crystal, space group, case, functional, remark, result, lab value
orthorhombic TiSnO4, Pmma, "SL with (m, n) = (2, 2)", r²SCAN, -, avg. distance from Sn to its 6 NNs 2.051 angstrom, -
orthorhombic Pb2SnS3, Immm, "(010)-plane biaxial strain: +1.5%, cell clamped out of plane", BLYP, -, strain-induced change in total energy 4.507 meV per atom; average of the two in-plane principal stresses (tension taken as positive) 1.678 GPa, -
cubic Fe, Fm-3m, -, r²SCAN, doubtful, bulk modulus 315 GPa, Fe (cubic): bulk modulus = 166.93 GPa (298 K)
Fr6H2Br3Cl, Cm, -, PBEsol, -, average volume per atom 42.8 Å3/atom, -
monoclinic MgZn2STeSe, C2, -, PBEsol, -, direction-averaged hole mass m_h (harmonic mean) 0.330 m_0; shear modulus (VRH average) 22.21 GPa; E_VRH 58.90 GPa; VRH Poisson's ratio 0.326; longitudinal wave velocity of the polycrystalline aggregate 4.375 km s⁻¹, -
trigonal Mn2NiPt9, P-3m1, -, PBEsol, -, heat of formation -0.22 eV per atom, -
orthorhombic ordered In0.5Al0.5As0.5Sb0.5, Pmm2, -, HSE06, -, computed electronic band gap 0.76 eV, -
Ni2SiO4, Fd-3m, +1.6% biaxial strain in the (110) plane, PBEsol, without LO-TO splitting, ω_max(Γ) 785 cm-1, "unstrained Ni2SiO4 (spinel, Fd-3m): highest zone-centre phonon = 849 cm⁻¹ (Raman)"
trigonal ordered Cd0.75Zn0.25Se, P3m1, cell parameters taken from Cd3ZnS4, HSE06, -, computed min. direct gap 1.973 eV, -
monoclinic LiO8, C2, biaxially strained by -1.6% in the (001) plane, r²SCAN, -, DOS near E_F (about ±0.2 eV) 0.259 states/eV per atom; strain-induced change in total energy 1.756 meV per atom; average of the two in-plane principal stresses (tension taken as positive) -1.882 GPa, -
tetragonal CuAgIn4, P4/mmm, -, LAK, -, DOS near E_F (about ±0.2 eV) 0.327 states/eV per atom, -
RbBrF2, R-3m, -1.5% biaxial strain in the (0001) plane, HISS, without LO-TO splitting, ω_max(Γ) 494 cm-1, -
trigonal ordered GaAs0.5Sb0.5, P3m1, "ε_[11-20] = +1.2%, uniaxial", MACE-MPA-0 (machine-learned potential), -, strain-induced change in total energy 0.803 meV per atom; σ_uniaxial (tensile > 0) 0.799 GPa, -
BaHfS3, R-3c, -, SCAN+rVV10, -, electron effective mass m* 0.32 m_0, -
K2TiNbO6, Fm-3m, -, MACE-MPA-0 (machine-learned potential), -, bulk modulus 154 GPa, -
Ge3N4, P31c, +2.4% biaxial strain in the (11-20) plane, r²SCAN, -, ε_⊥ (normal to the (11-20) plane) -1.679 %, -
orthorhombic BeCd2O3, Imm2, biaxially strained by -1.6% in the (001) plane, r²SCAN, -, strain-induced change in total energy 2.329 meV per atom; average of the two in-plane principal stresses (tension taken as positive) -1.931 GPa, -
LiZrPtGa, F-43m, "+4.5% biaxial strain in the (001) plane, other dimensions held", PBEsol, without LO-TO splitting, ω_max(Γ) 351 cm-1, -
tetragonal W4AlGe, I422, cell parameters taken from Ta4AlGe, SCAN+rVV10, -, DOS near E_F (about ±0.2 eV) 0.699 states/eV per atom, -
cubic Cu3In, Pm-3m, -, LDA, without LO-TO splitting, ω_max(Γ) 222 cm-1, -
monoclinic ordered SnS0.25Se0.5Te0.25, C2/m, -, HISS, -, computed electronic band gap 0.00 eV, -
rhombohedral PbSi3Ge4, R3m, -, PBEsol, without LO-TO splitting, ω_max(Γ) 378 cm-1, -
hexagonal Hf2ScN, P63/mmc, -, HSE06, -, computed electronic band gap 0.00 eV, -
tetragonal HfTa2WO10, P4mm, shear strain of +1.8% between the [110] and [001] directions, CHGNet 0.3.0 (machine-learned potential), without LO-TO splitting, ω_max(Γ) 953 cm-1, -
Zr3W2, I4/mmm, -, PBEsol, -, lowest optical phonon frequency at Γ (imaginary shown as negative) 62.55 cm-1, -
trigonal ordered Sr0.5Ca0.5AuGa, P-3m1, "ε_[1-100] = -0.75%, uniaxial", HISS, -, computed electronic band gap 0.00 eV, -
orthorhombic YPdAl2, Cmcm, -, PBEsol, -, bulk modulus 100 GPa, -
stannite-type Cu2CdSnTe4, -, "ε_[100] = +0.75%, uniaxial", PET-MAD-S 1.6 (machine-learned potential), -, average volume per atom 30.4 Å3/atom, -
rhombohedral SiP, R3m, external pressure of 2 GPa, HSE06+D3(BJ), -, computed electronic band gap 0.43 eV, SiP (Cmc21) at ambient pressure: band gap = 1.71 eV
tetragonal CaCuTeF, P4/nmm, biaxially strained by -1.5% in the (001) plane, r²SCAN, -, average volume per atom 18.6 Å3/atom, -
LaNbO4, Cmc21, -, HSE06+BSE, doubtful, binding energy of the lowest zero-momentum exciton 0.658 eV; photon energy of the first optically allowed exciton resonance 4.143 eV; index of refraction at 589 nm (excitons included) 2.263, "LaNbO4 (C2/c): refractive index = 2.087 (at 589 nm, least principal value)"
cubic Sr2TiPbO6, Fm-3m, cell parameters taken from Ba2TiPbO6, LDA, -, average ε_∞ 5.873; zero-frequency electronic refractive index (directional average) 2.423; n_e − n_o 0.000, -